EAM (force field) gives CoCuAl3 (space group P3m1) a K$_0$ of 90 GPa.
PET-OMat-S (machine-learned potential) gives AuGaO$_2$ (space group #166) a K$_0$ of 151 GPa.
DFT (PBEsol) gives BeTe$_2$Zn (space group #115) a K$_0$ of 55 GPa.
DFT (PBEsol) gives C54-Si$_2$Ti (under 12 GPa) a K$_0$ of 202 GPa. As measured, Si2Ti (Fddd) at ambient pressure has a bulk modulus of 148.9 GPa (single crystal, Hill average of Nakamura's measured elastic constants).
PET-OMAD-S (machine-learned potential) predicts that hexagonal B$_2$Ta has a K$_0$ of 268 GPa. In experiments on it, the bulk modulus is 336.3 GPa (AlB2-type hexagonal, powder, equation of state from high-pressure X-ray diffraction).
DFT (PBEsol) gives Al$_3$AsSb$_2$ (space group #156) a K$_0$ of 58 GPa.
DFT (PBE) gives rock-salt LiCl (space group Fm-3m) (at 2.5 GPa) a K$_0$ of 42 GPa. When LiCl (Fm-3m) at ambient pressure is measured, the bulk modulus is 31.53 GPa (298 K, adiabatic).
PET-MAD-S 1.6 (machine-learned potential) gives KS$_2$Ti (space group #164) a K$_0$ of 61 GPa.
DFT (PBEsol) predicts that O$_4$SiSn (space group #141) has a K$_0$ of 207 GPa.
SevenNet-l3i5 (machine-learned potential) predicts that AlRuTi$_2$ (space group #123) (constrained to the Ti$_2$RuCu lattice) has a K$_0$ of 175 GPa.
PET-OMAD-S (machine-learned potential) predicts that delafossite CuO$_2$Y (space group #166) has a K$_0$ of 124 GPa.
DFT (PBEsol) predicts that CdPd (space group #123) has a K$_0$ of 139 GPa.
PET-OMAD-S (machine-learned potential) gives L12 Pt$_3$Sc a K$_0$ of 201 GPa.
PET-MAD-S 1.6 (machine-learned potential) gives C$_2$Ta$_3$V (space group #156) a K$_0$ of 231 GPa.
DFT (PBE) predicts that zinc-blende CdS has a K$_0$ of 54 GPa. Experimentally, CdS (wurtzite, P63mc) has a bulk modulus of 62 GPa (298 K).
r2SCAN meta-GGA predicts that CGeMo$_2$ (space group #187) has a K$_0$ of 257 GPa.